Crystal & Space group & System & Functional & Remark & Result & expt. \\
\hline
H1 Ti36 & P-3m1 & no spin & r2SCAN+rVV10 & - & crystal density 4.62 g/cm^3; E_coh 4.84 eV/atom; density of states at the Fermi level 0.837 per eV per atom & - \\
wolframite-type ScTaO4 & - & element: O & HSE06, with a core hole & - & spread of O 1s binding energies across sites (HSE06) 0.04 eV & - \\
B3 Br1 O10 Pb6 & Pbcm & (100) surface & RPBE & relaxed again to an a axis 9% longer than its try's & DFT (RPBE) adsorption energy for O* 3.00 eV; ΔE_ads(CO) at the RPBE level -0.04 eV; RPBE adsorption energy difference ΔE_O − ΔE_CO 3.05 eV & - \\
In3 N2 Y7 & Cmmm & - & r²SCAN & - & ΔEf -1.05 eV/atom & - \\
Al1 In3 Sc4 & Im-3m & neutral In monovacancy (VIn), In-rich & r²SCAN & - & formation energy E_f 1.24 eV & - \\
CaY2O4 & Pnma & carriers: both & HSE06 with spin-orbit coupling where it matters, over all directions & - & conduction-band effective mass 0.90 m0 & - \\
olivine-type Mg2GeS4 & - & - & DD-r2SCANH with spin-orbit coupling & - & smallest vertical gap relative to the band gap Eg, both from DD-r2SCANH 0.13 eV & - \\
C1 Ca1 N2 & R-3m & - & r²SCAN & - & crystal density 2.30 g/cm^3; energy relative to competing phases -453 meV/atom; E_coh 5.84 eV/atom & density = 2.29 g/cm³ (trigonal, 293 K) \\
Al1 Ti1 Zr1 & P6_3/mmc & - & r²SCAN & - & crystal density 4.95 g/cm^3; energy relative to competing phases 34 meV/atom; density of states at the Fermi level 0.93 per eV per atom & - \\
La5 O2 Zn2 & Ima2 & (310) surface & r2SCAN+rVV10 & - & γ_surf 1.00 J/m² & - \\
Na2 Pd1 Se2 & Cmc2_1 & - & HSE06 & - & calculated band gap 1.53 eV & - \\
hexagonal Pd2Si & - & (0001) surface, slab: large & the study of adsorption in BEEF-vdW (on RPBE's structures) & - & σ_BEEF-vdW(ΔE_ads(H)) 0.12 eV; σ_BEEF-vdW(ΔE_ads(O)) 0.20 eV; BEEF-vdW error estimate for the adsorption energy of hydrogen relative to that of oxygen 0.23 eV & - \\
C40 TaSi2 & P6222 & (21-31) surface & r²SCAN & - & γ_surf 2.28 J/m² & - \\
brownmillerite Sr2In2O5 & Ima2 & - & HSE06 & - & atomic volume 15.6 A^3/atom & volume = 15.46 Å³/atom (diffraction) \\
Ca1 Cl4 Pb1 & C2/m & - & the RPA on parting layers (on PBEsol's orbitals, with r2SCAN+rVV10's spacing and relaxation) & - & RPA exfoliation energy 9.5 meV/Å² & - \\
In31 S32 Te16 V1 & Cm & - & r2SCAN+rVV10 & - & calculated band gap 1.34 eV & - \\
Be1 Hg2 Te3 & Cc & - & r2SCAN+rVV10 & - & shear modulus 20 GPa; Young modulus 52 GPa & - \\
Heusler Co2TiSn & Fm-3m & (221) surface & r²SCAN & - & workfunction 3.82 eV & - \\
Fe3Pt13 & Amm2 & (101) surface & r²SCAN & - & γ_surf 1.71 J/m² & - \\
AgMgGaSe3 & Cm & - & HSE06 & - & calculated band gap 1.30 eV & - \\
Ag2 S2 Se1 Sn1 & Cmc2_1 & (100) surface & r2SCAN+rVV10 & - & γ_surf 0.31 J/m² & - \\
Cu4 Ni4 Zn1 & I4/mmm & - & r²SCAN & - & atomic volume 11.1 A^3/atom & - \\
B4 C1 & Cm & gap: HSE06, wavelength: 589, thickness: 500 & an independent-particle absorption spectrum (r2SCAN, shifted to HSE06's gap) & - & calculated offset of the absorption edge above Eg 0.69 eV; 589 nm refractive index 2.66; refractive-index anisotropy at 589 nm 0.056 & B4 C1 (R-3m): refractive index = 3.19 (at 18500 nm) \\
Fe1 Si1 V1 & P-62m & (122) surface & r²SCAN & - & γ_surf 2.36 J/m² & - \\
Be2 Cu1 Ga1 Te4 & I-42m & (102) surface & r2SCAN+rVV10 & - & γ_surf 0.54 J/m² & - \\
Al2 Hf3 & P4_2/mnm & - & r2SCAN+rVV10 & - & ΔEf -0.38 eV/atom & - \\
Sc7Al24SbN32 & Cm & no spin & r2SCANh & - & atomic volume 11.4 A^3/atom & - \\
Cd3 Fe1 Hg8 Te12 & P1 & (101) surface & r2SCAN+rVV10 & may be polar & γ_surf 0.36 J/m² & - \\
Th3Sn2N2 & C2/m & neutral N vacancy & r²SCAN & - & net magnetic moment of the vacancy supercell relative to the pristine supercell 0.00 μB & - \\
N1 Sc3 Sn1 & Pm-3m & - & r²SCAN & - & compression modulus 116 GPa & - \\
Cu1 Sr1 & P6_3/mmc & (11-20) surface & r²SCAN & - & r2SCAN energy change on adsorption of NH3 without dissociation -0.73 eV & - \\
Co1 Ni8 & P-3m1 & - & r²SCAN & - & maximum on-site magnetic moment 1.98 μB; saturation magnetisation μ_0M_s 0.94 T; modulus of the electron spin polarization P(EF) 75 %; energetic preference for ferromagnetism over the lowest-lying alternative ordering 14 meV per magnetic atom & - \\